* LiPdAl2 (No. 225): DFT-PBE enthalpy of formation -0.63 eV atom⁻¹
* D022 VPt3 (No. 139): PW91 DOS within ~0.2 eV of EF 0.910 states/eV per atom, ⟨vF⟩ 3.163 10⁵ m/s, spin polarization P close to the Fermi level 30.14 %, maximum local spin moment 0.589 Bohr magnetons [experiment: VPt3 (phase not stated): ordered moment 1 μB (for V, 1.7 K, atomically ordered)]
* Si4Ge2As3P3, atomically thin sheet: DFT (LDA) (remark: doubtful) conduction band minimum below the vacuum level 3.84 eV
* rhombohedral Al4C3 (R-3m), +2% uniaxial strain along [0001]: DFT-PBEsol average volume per atom 11.7 Å^3/atom [experiment: unstrained Al4C3 (R-3m): volume 11.42 Å³/atom (diffraction)]
* Cs4PbSnSe6 (Cm), +3% biaxial strain in the (001) plane: DFT (LDA) average volume per atom 38.5 Å^3/atom
* FeSe, atomically thin sheet, +0.8% biaxial strain in its plane: WC (remark: doubtful) DOS within ~0.2 eV of EF 0.660 states/eV per atom
* HfZrO4 (No. 115), +3% uniaxial strain along [001]: DFT-PBE orientationally averaged electronic relative permittivity εr,∞ 5.186, static refractive index n(0) averaged over directions 2.277, refractive index difference ne − no -0.138
* Pb3C2Ge (No. 156): PET-OMAD-S (machine-learned potential) incompressibility 61 GPa
* Si5Ge3 (No. 215), at 1.5 GPa: Tersoff (force field) (remark: without LO-TO splitting) ω_max(Γ) 508 cm^-1
* BaSrRu2O6 (No. 38), +1% biaxial strain in the (010) plane: DFT-PBEsol cell length a 7.528 Å, b-axis lattice constant 3.229 Å, c-axis lattice parameter 10.40 Å, volumetric mass density 6.872 g/cm3, nearest-neighbor distance averaged over all atoms 2.116 Å, shortest Ru nearest-neighbour distance 1.947 Å
* CoPtNi2Al4 (No. 139), -1.5% biaxial strain in the (001) plane: r2SCAN+rVV10 total magnetic moment per atom 0.20 μB per atom
* Zr2CS MAX phase: AM05 DOS within ~0.2 eV of EF 0.209 states/eV per atom